formula & space group & case & functional & remark & result & expt. \\
\hline
sulvanite Cu3NbS4 & P-43m & - & LDA (VWN) & - & hole mass (harmonic mean over directions) 0.740 m_e & - \\
Sr$_{2}$AlTaO$_{6}$ & P4/mmm & - & PBEsol & doubtful & hole mass (harmonic mean over directions) 1.216 m_e & - \\
ScTlS$_{2}$ & P6$_{3}$/mmc & +1.8% shear strain between [0001] and [1-100] & r2SCAN & - & hole mass (harmonic mean over directions) 0.349 m_e; energy relative to the unstrained cell 0.629 meV/atom; shear stress 0.480 GPa & - \\
WMo$_{3}$Se$_{8}$ & Pmm2 & +1.5% biaxial strain in the (010) plane & GLLB-SC & - & hole mass (harmonic mean over directions) 0.912 m_e & - \\
antifluorite Li$_{2}$Te & Fm-3m & at 0.5 GPa & PBE & - & hole mass (harmonic mean over directions) 0.463 m_e & - \\
Sr$_{2}$PbHfO$_{6}$ & Fm-3m & - & PBEsol & doubtful & hole mass (harmonic mean over directions) 1.220 m_e & - \\
Al$_{5}$P$_{2}$As$_{3}$ & Imm2 & on the lattice of Ga5P2As3 & r2SCAN & - & hole mass (harmonic mean over directions) 0.356 m_e & - \\
CuBiC$_{2}$O$_{6}$ & R-3 & - & PBEsol & doubtful & hole mass (harmonic mean over directions) 2.858 m_e & - \\
HfGeO$_{4}$ & P-4m2 & at 8 GPa & LDA & doubtful & hole mass (harmonic mean over directions) 1.541 m_e & - \\
CdAlGaS$_{4}$ & I-4 & -3% biaxial strain in the (110) plane, other dimensions held & PBE & - & hole mass (harmonic mean over directions) 0.470 m_e & - \\
Mg$_{3}$CdZn$_{2}$S$_{6}$ & P3m1 & - & PBE & - & hole mass (harmonic mean over directions) 0.641 m_e; shear modulus (Hill average) 21.90 GPa; Young's modulus (Hill average) 58.45 GPa; elastic constant C11 93.93 GPa; elastic constant C12 43.04 GPa & - \\
Mo4Se3Te5 & Pm & -3% biaxial strain in the (001) plane & rev-vdW-DF2 & doubtful & hole mass (harmonic mean over directions) 0.727 m_e; energy relative to the unstrained cell 24.37 meV/atom & - \\
AgAsO$_{3}$ & R3m & - & rSCAN & doubtful & hole mass (harmonic mean over directions) 2.756 m_e & - \\
ZrS$_{2}$ & Pca2$_{1}$ & - & PBE & - & hole mass (harmonic mean over directions) 0.379 m_e & - \\
SnWO$_{5}$ & Pmc2$_{1}$ & +1.6% biaxial strain in the (100) plane & PBE & doubtful & hole mass (harmonic mean over directions) 4.000 m_e & - \\
CaSrHf$_{2}$O$_{6}$ & Amm2 & - & mBJ & - & hole mass (harmonic mean over directions) 1.570 m_e & - \\
ScInN$_{2}$ & P3m1 & - & PBEsol & doubtful & hole mass (harmonic mean over directions) 0.583 m_e & - \\
BaTiO3 & Amm2 & -2.4% biaxial strain in the (001) plane & PBEsol & - & hole mass (harmonic mean over directions) 1.221 m_e; energy relative to the unstrained cell 17.77 meV/atom; mean in-plane stress, positive in tension -9.366 GPa & - \\
HgZnS2 & P63mc & - & LDA & - & hole mass (harmonic mean over directions) 0.194 m_e; shear modulus (Hill average) 21.49 GPa; Young's modulus (Hill average) 58.49 GPa; elastic constant C11 95.33 GPa; elastic constant C12 54.56 GPa & - \\
SnGe$_{2}$Si$_{3}$N$_{8}$ & Pm & - & PBE+D3(BJ) & - & hole mass (harmonic mean over directions) 1.873 m_e & - \\
rutile TiO$_{2}$ & P4$_{2}$/mnm & -1.2% biaxial strain in the (110) plane & GFN1-xTB (tight binding) & - & hole mass (harmonic mean over directions) 0.863 m_e; energy relative to the unstrained cell 3.208 meV/atom; mean in-plane stress, positive in tension -4.726 GPa & unstrained TiO2 (anatase, I41/amd): hole mass = 0.8 m_e (298 K) \\
rock-salt NaCl & Fm-3m & - & PBE & - & hole mass (harmonic mean over directions) 1.291 m_e & - \\
monoclinic ZrO2 & P21/c & -1.5% biaxial strain in the (010) plane, other dimensions held & PBE & doubtful & hole mass (harmonic mean over directions) 3.106 m_e & - \\
ScYAlN$_{3}$ & P3m1 & - & LDA & doubtful: the gap is so narrow that the bands may be inverted & hole mass (harmonic mean over directions) 0.421 m_e & - \\
NaPF$_{6}$ & Fm-3m & - & GLLB-SC & doubtful: the pseudopotential, basis or grid may have caused an error & hole mass (harmonic mean over directions) 3.212 m_e & - \\
HgZn$_{3}$S$_{4}$ & P3m1 & +1.5% biaxial strain in the (0001) plane & PBE & - & hole mass (harmonic mean over directions) 0.382 m_e; energy relative to the unstrained cell 3.328 meV/atom; mean in-plane stress, positive in tension 1.700 GPa & - \\
Sb$_{3}$N$_{5}$ & Cmcm & - & PBEsol & doubtful & hole mass (harmonic mean over directions) 1.112 m_e & - \\
cubic HfO$_{2}$ & Fm-3m & - & PBE & - & hole mass (harmonic mean over directions) 0.736 m_e & - \\
α-CsPbBr$_{3}$ & - & +3% uniaxial strain along [110] & LAK & - & hole mass (harmonic mean over directions) 0.219 m_e; energy relative to the unstrained cell 1.584 meV/atom; uniaxial stress, positive in tension 0.421 GPa & unstrained CsPbBr3 (Pnma): hole mass = 0.26 m_e (angle-resolved photoelectron spectroscopy) \\
Ge$_{2}$Si & P3m1 & +0.75% uniaxial strain along [11-20] & PBEsol & doubtful: the gap is so narrow that the bands may be inverted & hole mass (harmonic mean over directions) 0.082 m_e & - \\
SnPbBi4Te8 & - & sheet & GLLB-SC & doubtful: the gap is so narrow that the bands may be inverted & hole mass (harmonic mean over directions) 0.473 m_e & - \\
Pb2ZrTiO6 & Pmm2 & +1.5% biaxial strain in the (001) plane & PBEsol & doubtful: the cells may differ in a second way, such as a distortion that only some of them made, so their differences needn't come from the stated change & hole mass (harmonic mean over directions) 0.541 m_e; energy relative to the unstrained cell 0.322 meV/atom & - \\